Computed values

optB86b-vdW gives Zr3Cu (space group P4/mmm, no. 123) an atomic volume of 19.9 Å³ per atom.

GGA-PBEsol predicts that MgMn2Se2Te (space group Imm2, no. 44) (remark: not the ground state) has a largest local magnetic moment (spin contribution) of 4.341 Bohr magnetons.

rev-vdW-DF2 gives Ga2TeS (space group R3m) an orientationally averaged effective hole mass (harmonic average) of 0.365 mₑ, an arithmetic mean of the Voigt and Reuss shear moduli of 15.90 GPa, a modulus of elasticity (Hill average) of 39.94 GPa, a c11 of 76.33 GPa and a c12 of 20.28 GPa.

r²SCAN predicts that Ba2CdWO6 (space group I4/m, no. 87) (at 2 GPa) has a lowest ω_opt(Γ) (< 0 if imaginary) of 39.88 1/cm.

r²SCAN predicts that Ga4PAs2Sb (space group P-42m, no. 111) has an electron effective mass m* of 0.06 mₑ.

DFT-LDA predicts that GeSbO2I (space group I4mm, no. 107) (remark: doubtful: it includes the strain energy of another functional's geometry) has a formation energy of -1.25 eV/atom.

r²SCAN predicts that AlPd2 (space group I4/mmm, no. 139) (on the lattice of AlAu2) has a nearest-neighbor distance averaged over all atoms of 2.733 Å and an average Pd-site bond length (14 nearest neighbors) of 2.973 Å.

EAM (force field) predicts that Ti2CuAl (space group Pmmm, no. 47) (remark: doubtful: it relaxed to a cell whose proportions differ from the given one's by over 8%; without LO-TO splitting) has an ω_max(Γ) of 297 1/cm.

HSE gives In2AlGaSe4 (space group Cm, no. 8) a computed band-gap energy of 1.28 eV.

HSE predicts that RbBrF (space group I4/mmm, no. 139) has an atomic volume of 27.6 Å³ per atom.

r²SCAN gives Be4IrGa (space group F-43m) (remark: doubtful) an electron effective mass m* of 0.43 mₑ.

WC predicts that SnGeSiO6 (space group P312) (remark: doubtful) has an orientationally averaged effective hole mass (harmonic average) of 2.834 mₑ.

r²SCAN predicts that Sn5Si3 (space group P-43m) has an atomic volume of 29.1 Å³ per atom.

HSE gives Ti2SbS (space group R3m, no. 160) a computed band-gap energy of 0.00 eV.

GGA-PBEsol predicts that Hf2Mo2C3N (space group Pmmm, no. 47) has a K0 of 271 GPa.

GGA-PBEsol predicts that Nb3Ru2Cu (space group P4/mmm, no. 123) has a formation energy of -0.06 eV/atom.

PBEsol+D4+SOC gives RbK4AuSb2 (space group R-3m, no. 166) a K0 of 19 GPa.

OFR2 predicts that Zr3AgZn2 (space group P4/mmm, no. 123) (remark: doubtful: it includes the strain energy of another functional's geometry) has a formation energy of -0.19 eV/atom.

MACE-MPA-0 (machine-learned potential) gives HfTi4Mn (space group C2/m) (-1.2% biaxial strain in the (001) plane) a lowest ω_opt(Γ) (< 0 if imaginary) of 99.56 1/cm.

r²SCAN gives TiP (space group R3m) an atomic volume of 15.5 Å³ per atom.

HSE gives Ta3W2Cu (space group P4/mmm) a lowest ω_opt(Γ) (< 0 if imaginary) of 61.66 1/cm.

HSE06+D3(BJ) predicts that Al2Te2ClI (space group P1) has a computed band-gap energy of 2.57 eV.

GGA-PBEsol gives Fr2Cs3NaH6 (space group Cm, no. 8) (remark: doubtful) an orientationally averaged effective hole mass (harmonic average) of 0.874 mₑ.

r²SCAN+D3(BJ)-ATM gives KP3 (space group I4/mcm, no. 140) (on the lattice of RbP3) (remark: without LO-TO splitting) an ω_max(Γ) of 816 1/cm.

SevenNet-l3i5 (machine-learned potential) predicts that ZrTi2CuO (space group I4/mcm) has a c44 of 32.87 GPa and a ν_VRH of 0.364.

r²SCAN predicts that FeGa (space group Pm-3m, no. 221) (on the lattice of FeAl) has a net magnetization of 0.99 μ_B/atom.

GGA-PBEsol predicts that CaAgZn2Al (space group Imm2, no. 44) (on the lattice of SrAgZn2Al) has an electron-phonon coupling constant λ of 0.619 and an electron MFP at 300 K of 6.124 nm.

GGA-PBEsol predicts that TiNbMoP3 (space group R3, no. 146) has a lowest ω_opt(Γ) (< 0 if imaginary) of 201.0 1/cm.

HSE predicts that YLuF2Cl4 (space group C2, no. 5) has a computed band-gap energy of 6.27 eV.

r²SCAN predicts that Nb3Ta2Mo2 (space group R-3m, no. 166) (on the lattice of Nb3W2Mo2) has a D(E) averaged from about 0.2 eV below to about 0.2 eV above EF of 0.874 states/eV per atom.

HSE predicts that lithium oxide (space group Fm-3m, no. 225) (+1.6% biaxial strain in the (110) plane) has a computed band-gap energy of 6.55 eV. As measured, unstrained Li2O (Fm-3m) has a band gap of 8.0 eV.

r²SCAN gives Al2BAs3 (space group P3m1, no. 156) (+1% uniaxial strain along [0001]) (remark: without LO-TO splitting) an ω_max(Γ) of 626 1/cm.